Computed values

[r²SCAN with HSE06 band edges] monoclinic N2O3Ti3 (Cm, no. 8), Al(Ti) defect, 2a site (0, 0, 0), in equilibrium with the host's decomposition products (remark: further charges may be stable): formation energy (E_F = E_g/2) = 1.48 eV
[r²SCAN+rVV10] AuI3 (P-1), 197Au Mössbauer spectrum: quadrupole splitting ΔE_Q of Au = -0.53 mm/s, principal EFG component V_zz at the Au site = -4.69 ×10²¹ V/m², asymmetry parameter η of the Au EFG tensor = 0.65
[r²SCAN+U] monoclinic CuO5OsPb (C2/c, no. 15): asymmetry parameter η of the Pb EFG tensor = 0.17
[r²SCAN + SOC] rhombohedral Ba2CoIr (R3m, no. 160): Ir orbital moment for magnetization along the c axis = -0.007 μ_B, m_L(Ir) with spins along the a direction = 0.093 μ_B
[HSE06] monoclinic BiCa2F (P21/c, no. 14), Bi(i) defect (remark: further charges may be stable): transition level ε(−/+) measured from the VBM = 0.62 eV, transition level ε(−/+) measured down from the CBM = 0.94 eV
[GW (G0W0 from HSE06)] stannite-type copper zinc germanium selenide: calculated energy gap = 1.1 eV; vs expt.: Cu2ZnGeSe4 (I-4): band gap = 1.38 eV (powder, diffuse reflectance)
[HSE06] Na3CeI6 (C2): calculated energy gap = 4.3 eV
[r²SCAN + SOC] Ca2FeRuB2 (P-4m2): theoretical limit of the magnetic energy product (BH)_max = 9 kJ/m³
[HSE06] DyBi2O4I (P4/mmm) (remark: 4f levels left out): calculated E_gap with SO coupling = 1.75 eV, calculated smallest direct gap including spin–orbit coupling (SOC) = 2.00 eV
[r²SCAN+rVV10] monoclinic Ag2HgSSnTe3 (Cm, no. 8): root-mean-square displacement of tin atoms along a at 298 K = 0.126 angstrom, Sn rms displacement from equilibrium along b, ⟨u_b²⟩^(1/2), at 298 K = 0.127 angstrom, √⟨u_c²⟩ of Sn at 298 K = 0.125 angstrom, root-mean-square displacement of tellurium atoms along a at 298 K = 0.160 angstrom, Te rms displacement from equilibrium along b, ⟨u_b²⟩^(1/2), at 298 K = 0.150 angstrom, √⟨u_c²⟩ of Te at 298 K = 0.146 angstrom
[r²SCAN+rVV10] Ag2InGaTe2Se2 (C2): root-mean-square displacement of gallium atoms along a at 298 K = 0.126 angstrom, Ga rms displacement from equilibrium along b, ⟨u_b²⟩^(1/2), at 298 K = 0.121 angstrom, √⟨u_c²⟩ of Ga at 298 K = 0.128 angstrom, root-mean-square displacement of tellurium atoms along a at 298 K = 0.132 angstrom, Te rms displacement from equilibrium along b, ⟨u_b²⟩^(1/2), at 298 K = 0.140 angstrom, √⟨u_c²⟩ of Te at 298 K = 0.127 angstrom
[r2SCAN] orthorhombic Ga2SnSr6 (Immm, no. 71): atomization energy per atom = 2.62 eV per atom, DOS(E_F) = 0.50 per eV per atom, γ_band = 10.53 mJ/(mol K²), volumetric mass density = 3.82 g/cc